DFT (PBE) predicts that InN2Y in C2/m has a calculated smallest direct gap of 0.680 eV.

HSE06@PBE gives HfO4Zr in Pmmn (+1.6% biaxial strain in the (001) plane) a calculated smallest direct gap of 6.049 eV.

WC predicts that C6Si5Sn in P3m1 has a calculated smallest direct gap of 2.393 eV.

DFT-LDA gives KLaTi2O6 in P4/mmm (+1.2% shear strain between [100] and [001]) a calculated smallest direct gap of 1.984 eV.

DFT (PBE) predicts that CdPbSeTe in P3m1 has a calculated smallest direct gap of 1.091 eV.

PBE0@PBE predicts that GeRb2Se3 in C2/m (+1.5% biaxial strain in the (001) plane) has a calculated smallest direct gap of 3.277 eV.

PBE0@PBE predicts that CFKO3Sr in P-6m2 (+2% biaxial strain in the (11-20) plane) has a calculated smallest direct gap of 6.506 eV. Experimentally, unstrained CFKO3Sr (P-6m2) has an optical gap of 6.36 eV (single crystal, UV transmission cut-off wavelength).

DFT (PBEsol) gives AlN a calculated smallest direct gap of 4.063 eV. Experiment gives AlN (P63mc) a band gap of 6.2 eV (2H, direct).